Task: estimate the DFT (r2SCAN) result for CoTi15S32 (R3m).
Answer: bulk elastic modulus 53 GPa

Task: estimate the DFT (r2SCAN) result for ordered Mg0.625Hg0.375 (No. 193).
Answer: bulk elastic modulus 47 GPa

Q: What does DFT (r2SCAN) give for K2ZnSbS4H (No. 2)?
A: The bulk elastic modulus is 22 GPa.

Task: estimate the r2SCAN+rVV10 result for GaZnSbTe (No. 160).
Answer: bulk elastic modulus 54 GPa

Task: estimate the DFT (r2SCAN) result for UK2OS3 (No. 71).
Answer: bulk elastic modulus 44 GPa

Task: estimate the r2SCAN+rVV10 result for Hf7N8 (No. 2).
Answer: bulk elastic modulus 255 GPa

Q: What does DFT (r2SCAN) give for Ga3PdEr2 (No. 8)?
A: The bulk elastic modulus is 96 GPa.

Q: What does DFT (r2SCAN) give for AlCo5Fe2 (No. 55)?
A: The bulk elastic modulus is 183 GPa.

Q: What does r2SCAN+U give for Mn16O31F (No. 42)?
A: The bulk elastic modulus is 235 GPa.

Q: What does DFT (r2SCAN) give for Ti4KS8 (No. 166)?
A: The bulk elastic modulus is 27 GPa.

Task: estimate the r2SCAN+rVV10 result for BiAl2Y5 (No. 140).
Answer: bulk elastic modulus 58 GPa

Task: estimate the r2SCAN+rVV10 result for AlGaAsP (No. 160).
Answer: bulk elastic modulus 84 GPa

Q: What does DFT (r2SCAN) give for SnSc2C MAX phase?
A: The bulk elastic modulus is 101 GPa.

Q: What does r2SCAN+rVV10 give for Al9Sr19N9 (No. 12)?
A: The bulk elastic modulus is 36 GPa.

Q: What does r2SCAN+rVV10 give for InAg4Mg3 (No. 166)?
A: The bulk elastic modulus is 79 GPa.

Q: What does DFT (r2SCAN) give for tetragonal Ho2Ge2O7?
A: The bulk elastic modulus is 154 GPa.

Task: estimate the DFT (r2SCAN) result for UAl2Ge (P4/mmm).
Answer: bulk elastic modulus 91 GPa

Q: What does DFT (r2SCAN) give for CaRh6GeSb3 (P-6m2)?
A: The bulk elastic modulus is 166 GPa.

Task: estimate the r2SCAN+rVV10 result for TiC2O6 (No. 14).
Answer: bulk elastic modulus 44 GPa

Task: estimate the DFT (r2SCAN) result for SnAu2Ag3 (No. 155).
Answer: bulk elastic modulus 108 GPa

Task: estimate the DFT (r2SCAN) result for Ga5Ag2Mg4 (No. 10).
Answer: bulk elastic modulus 64 GPa

Q: What does DFT (r2SCAN) give for Zr5SiSb3 (P63/mcm)?
A: The bulk elastic modulus is 122 GPa.

Experimentally, Mg2C3 (C2/m) has a bulk modulus of 103 GPa (powder, X-ray diffraction in a diamond anvil cell).
Q: What does DFT (r2SCAN) give for α-Mg2C3?
A: The bulk elastic modulus is 96 GPa.

Q: What does r2SCAN+rVV10 give for AgHg2AlSe4 (I-42m)?
A: The bulk elastic modulus is 56 GPa.